Computed values

DFT-PBEsol predicts that Nb4As3P (P1) (P1 order with 44% unlike pairs) has a ΔE vs. Cm order of 2.375 meV atom⁻¹.
DFT-PBE predicts that BaCa2PbO (P4/mmm) (remark: without LO-TO splitting) has a top zone-centre optical mode of 285 cm⁻¹.
DFT-r2SCAN gives a sheet of CoO2 (+1.6% uniaxial strain in its plane, at right angles to a shortest lattice vector) an electron affinity of 8.0 eV.
PET-MAD-S 1.6 (machine-learned potential) predicts that ZnAg2Sn (Fm-3m) has a cell volume per atom of 19 Å^3/atom.
DFT-PBEsol gives Mn6O (P-31m) a cell volume per atom of 10 Å^3/atom.
DFT-r2SCAN predicts that C15 SrPd2 (Fd-3m) (on the lattice of CaPd2) has a bulk modulus B0 of 129 GPa.
PET-OMAD-S+D3(BJ) (machine-learned potential) predicts that LaCuOSe (P4/nmm) (remark: doubtful: it relaxed to a cell whose proportions differ from the given one's by over 8%; without LO-TO splitting) has a top zone-centre optical mode of 383 cm⁻¹.
DFT (LDA) gives LiAg2Ge (Fm-3m) an electronic density of states near the Fermi level (within about 0.2 eV) of 0.231 states/eV per atom and an average Fermi velocity of 10.91 10⁵ m/s.
DFT-PBE predicts that LiTlF4 (R-3m) has a hole effective mass (harmonic mean over directions) of 4.481 m0, a Voigt–Reuss–Hill shear modulus of 15.90 GPa, a Young's modulus (Voigt–Reuss–Hill average) of 43.70 GPa, a stiffness matrix element C11 of 93.93 GPa and a stiffness matrix element C12 of 51.33 GPa.
DFT (LDA) gives L11 NiCu (R-3m) an average Fermi velocity of 3.677 10⁵ m/s.
DFT-r2SCAN predicts that TiPtSi (Pnma) (on the lattice of ZrPtSi) has an electronic density of states near the Fermi level (within about 0.4 eV) of 0.481 states/eV per atom.
revPBE+D3(BJ) predicts that ZnO (P42/mnm) (remark: without LO-TO splitting) has a top zone-centre optical mode of 564 cm⁻¹. As measured, ZnO (P63mc) has a highest zone-centre phonon of 552 cm⁻¹ (the silent B1 mode, at 10 K, by inelastic neutron scattering, on a single crystal).